DFT results

* fcc Ir in Fm-3m, at 5 GPa: r2SCAN density of states within about 0.2 eV of the Fermi energy 0.884 states/eV per atom, Fermi velocity averaged over the Fermi surface 8.124 10⁵ m/s, m.p. 2561 K; vs experimental value: Ir (fcc, Fm-3m) at ambient pressure: melting point = 2454 °C
* Pt1 Ru1 in #187, +1.5% biaxial strain in the (11-20) plane: LDA density of states within about 0.2 eV of the Fermi energy 1.448 states/eV per atom, Fermi velocity averaged over the Fermi surface 3.514 10⁵ m/s
* beta-cobalt: PBEsol density of states within about 0.2 eV of the Fermi energy 1.099 states/eV per atom, Fermi velocity averaged over the Fermi surface 3.852 10⁵ m/s, spin polarization near E_F -71.90 %, maximum site-projected spin moment 1.654 Bohr magnetons; vs experimental value: Co (cubic close-packed (fcc), nanocrystalline, Fm-3m): ordered moment = 1.8 μB (film, 21.6 nm, for Co, 300 K, SQUID magnetometry)
* NiTi martensite: PW91 density of states within about 0.2 eV of the Fermi energy 0.645 states/eV per atom, Fermi velocity averaged over the Fermi surface 2.108 10⁵ m/s
* ordered Ga2S1.5Te1.5 in #71: PBE density of states within about 0.2 eV of the Fermi energy 0.458 states/eV per atom
* Si3C in R3m: GFN1-xTB (tight binding) (remark: doubtful: it relaxed to a cell whose proportions differ from the given one's by over 8%) density of states within about 0.2 eV of the Fermi energy 0.105 states/eV per atom
* C1 N1 Nb1 Ta1 in #25, +2.4% biaxial strain in the (010) plane: r2SCAN density of states within about 0.2 eV of the Fermi energy 0.545 states/eV per atom, Fermi velocity averaged over the Fermi surface 3.638 10⁵ m/s, energy relative to the unstrained structure 27.51 meV/atom, mean in-plane stress σ_∥ (positive = tensile) 15.67 GPa
* Fe2P-type Pt2Ge, +1.5% uniaxial strain along [1-100]: LDA density of states within about 0.2 eV of the Fermi energy 0.225 states/eV per atom
* Ta2Nb3C2N3 in Amm2, +2% biaxial strain in the (001) plane: r2SCAN density of states within about 0.2 eV of the Fermi energy 0.494 states/eV per atom, energy relative to the unstrained structure 18.70 meV/atom, mean in-plane stress σ_∥ (positive = tensile) 13.34 GPa
* Co1 Ir2 in #164, +3% biaxial strain in the (0001) plane: r2SCAN density of states within about 0.2 eV of the Fermi energy 1.028 states/eV per atom, Fermi velocity averaged over the Fermi surface 4.565 10⁵ m/s, spin polarization near E_F -22.04 %, maximum site-projected spin moment 1.868 Bohr magnetons
* Bi2 Fe1 O6 Ru1 in #146, -1.6% biaxial strain in the (0001) plane: PBE density of states within about 0.2 eV of the Fermi energy 0.709 states/eV per atom, spin polarization near E_F 32.49 %, maximum site-projected spin moment 3.676 Bohr magnetons, energy relative to the unstrained structure 4.526 meV/atom, mean in-plane stress σ_∥ (positive = tensile) -3.463 GPa
* ZrTiN2 in R-3m, -0.8% biaxial strain in the (0001) plane: PBE density of states within about 0.2 eV of the Fermi energy 0.378 states/eV per atom
* C1 Fe1 Mn2 Sn1 in #123, +3% uniaxial strain along [100]: PBEsol density of states within about 0.2 eV of the Fermi energy 0.919 states/eV per atom, spin polarization near E_F -16.04 %, maximum site-projected spin moment 1.517 Bohr magnetons
* MnCo in P-6m2, +3% uniaxial strain along [0001]: LDA density of states within about 0.2 eV of the Fermi energy 1.305 states/eV per atom, Fermi velocity averaged over the Fermi surface 3.271 10⁵ m/s, energy relative to the unstrained structure 14.59 meV/atom, longitudinal stress in uniaxial tension (+) or compression (−) 15.58 GPa
* Al2 Ba3 Sn2 in #71: MS2 density of states within about 0.2 eV of the Fermi energy 0.351 states/eV per atom
* Cr1 F1 P1 in #187, on the lattice of WPF: PBE+U density of states within about 0.2 eV of the Fermi energy 0.579 states/eV per atom, spin polarization near E_F 58.94 %, maximum site-projected spin moment 3.629 Bohr magnetons